DFT results

With GFN1-xTB (tight binding), we obtain for a sheet of Ti3Se5S (+1.5% biaxial strain in its plane) a strain energy of 2.052 meV atom⁻¹ and a mean normal membrane stress (tension positive) of 0.621 N/m.
Calculations on delta-YH₂ with PBEsol yield a mean density of states in a window of roughly ±0.2 eV centred on E_F of 0.227 states/eV per atom and a ⟨v_F⟩ of 6.316 10⁵ m/s.
Calculations on CSiO4 (space group F-43m) with PBE0@PBE yield a calculated E_g of 8.34 eV.
With r²SCAN0, we obtain for Cr₃LiO₈ (space group Pnnm, no. 58) (remark: not the ground state) a calculated E_g of 3.99 eV.
With r²SCAN, we obtain for NbSiC₂ (space group P6₃mc, no. 186) a minimum optical phonon frequency ω_min at the Γ point (imaginary modes negative) of 90.69 cm^-1.
With PBE, we obtain for a sheet of Nb2Te3Se (on the lattice of Hf2Te3Se) an average nearest-neighbor distance of 2.724 Å, a separation of the outermost nuclei along the surface normal of 3.706 Å and an average distance from the Nb site to its 6 nearest neighbors of 2.803 Å.
Calculations on ZnPbSeTe (space group R3m, no. 160) with PET-MAD-S 1.6 (machine-learned potential) yield a minimum optical phonon frequency ω_min at the Γ point (imaginary modes negative) of 30.68 cm^-1.
Calculations on CoF2 (space group P42/mnm) (+1.6% biaxial strain in the (001) plane) with PBEsol (remark: without LO-TO splitting) yield a maximum zone-center phonon frequency (no LO-TO splitting) of 443 cm^-1.
Calculations on Al₂Se₃ (space group R3, no. 146) with WC yield a calculated E_g^dir of 1.025 eV. When Al2Se3 (defect wurtzite, P63mc) is measured, the band gap is 3.1 eV (300 K).
Calculations on δ-TiH₂ (space group Fm3̄m, no. 225) with rev-vdW-DF2 yield a volume per atom of 7.1 Å^3/atom. Measurements on TiH2 (Fm-3m) find a volume of 7.25 Å³/atom (diffraction).
With PBEsol, we obtain for Ca2Ta2O7 (space group Fd-3m) (+1.5% biaxial strain in the (111) plane) a unit-cell edge length a of 10.50 Å, a ρ_calc of 6.358 g/cm^3, an average nearest-neighbor distance of 2.057 Å, a minimum first-shell coordination distance d_min of O of 1.968 Å, a maximum first-shell bond length around oxygen of 2.280 Å and an out-of-plane strain ε_⊥ for the (111) orientation of -0.787 %. Experimentally, unstrained Ca2Ta2O7 (Fd-3m) has a = 10.37 Å (diffraction).
Calculations on BiBr3 (space group P63/m) with HSE06@PBE yield a calculated E_g^dir of 3.858 eV.
With PBE+D3, we obtain for Zn2STe (space group R3m) (-1.6% biaxial strain in the (0001) plane) a volume per atom of 23.5 Å^3/atom.
With PBE, we obtain for RbBr₃ (space group I4/mmm, no. 139) a formation energy from the elements of -0.77 eV per atom. When RbBr3 (Pnma) is measured, the formation enthalpy is -100 kcal/mol (298 K).
Calculations on W₄NbTaTi₂ (space group P2/m, no. 10) (uniaxial ε_[100] = +1.5%, ε_⊥ = 0) with PBEsol yield an average nearest-neighbor distance of 2.736 Å, a minimum first-shell coordination distance d_min of Ti of 2.748 Å and a maximum first-shell bond length around titanium of 2.812 Å.
With LDA, we obtain for a sheet of ScSbTe3 an ionization potential of 5.46 eV.
Calculations on SbAsF6 (space group Pm) with PBE+D3(BJ) yield a direction-averaged hole mass m_h (harmonic mean) of 2.134 m_e.
With MACE-MPA-0 (machine-learned potential), we obtain for ordered Si₀.₆₂₅Ge₀.₃₇₅ (space group P4̄3m, no. 215) ((111) biaxial strain, ε = -2.4%) a volume per atom of 20.6 Å^3/atom.
Calculations on Ta₂O₅ (space group Pmmn, no. 59) ((001) biaxial strain, ε_∥ = +2.25%, ε_⊥ = 0) with PBEsol yield an average nearest-neighbor distance of 1.964 Å, a minimum first-shell coordination distance d_min of Ta of 1.934 Å and a maximum first-shell bond length around tantalum of 2.244 Å.
Calculations on Zr₂CaPbO₆ (space group P4/mmm, no. 123) with SevenNet-l3i5 (machine-learned potential) yield a volume per atom of 14.7 Å^3/atom.
With PBEsol, we obtain for NbZr₂VSi₄ (space group Pmm2, no. 25) a volume per atom of 15.9 Å^3/atom.
Calculations on SnZrBa₂O₆ (space group Fm3̄m, no. 225) (+0.75% [111] uniaxial strain) with PBE (remark: doubtful) yield a direction-averaged hole mass m_h (harmonic mean) of 1.233 m_e.
With PBEsol, we obtain for AlInMgO₄ (space group Imma, no. 74) ((001) biaxial strain, ε = -2.25%) (remark: doubtful) a direction-averaged hole mass m_h (harmonic mean) of 1.513 m_e.
Calculations on Sn₂Sb₂Te₅ (space group R3m, no. 160) ((0001) biaxial strain, ε = -1%) with LDA yield a strain energy of 1.478 meV atom⁻¹ and a mean in-plane stress σ_∥ (positive = tensile) of -0.743 GPa.
With r²SCAN, we obtain for InBSb₂ (space group P4̄m2, no. 115) ((001) biaxial strain, ε = +1%) a volume per atom of 26.3 Å^3/atom.
Calculations on Cr₃Mn₃O₈ (space group R3̄m, no. 166) with PBE (remark: not the ground state) yield a magnetic moment per atom of 1.64 μ_B/atom.
Calculations on ordered Sn₀.₅Ge₀.₅Se (space group Pmc2₁, no. 26) (-4.5% [100] uniaxial strain) with r²SCAN+rVV10 yield a strain energy of 9.551 meV atom⁻¹ and a uniaxial stress σ (positive in tension) of -2.675 GPa.
Calculations on ordered Ga₀.₈Al₀.₂P (space group Cm, no. 8) ((001) biaxial strain, ε = +2%) with GFN1-xTB (tight binding) yield a volume per atom of 22.8 Å^3/atom.
Calculations on CuCo (space group P6̄m2, no. 187) with LAK (remark: doubtful: it includes the strain energy of another functional's geometry) yield a formation energy from the elements of 0.13 eV per atom.
With SevenNet-0+D3(BJ) (machine-learned potential), we obtain for SnHfSi₂O₈ (space group I4̄m2, no. 119) an elastic constant C44 of 87.97 GPa, a Hill-averaged Poisson ratio of 0.303, an isotropic aggregate V_P of 7.419 km s⁻¹, a transverse acoustic velocity v_T in polycrystalline form of 3.946 km s⁻¹ and a Debye temperature from elastic wave velocities of 592.1 K.
With PBE, we obtain for YGa2Al3N6 (space group Cm) an average distance from the Y site to its 4 nearest neighbors of 2.209 Å.
With PBE, we obtain for SnNiCe (space group P6₃/mmc, no. 194) a calculated E_g of 0.00 eV.